DFT results

CaIr4Ga4 (P4/mmm) by r2SCAN → cell volume per atom 16.1 Å³/atom
GeS2 (P42/nmc) by r2SCAN+rVV10 → cell volume per atom 22.2 Å³/atom; vs experiment: GeS2 (I-42d): volume 22.88 Å³/atom (diffraction)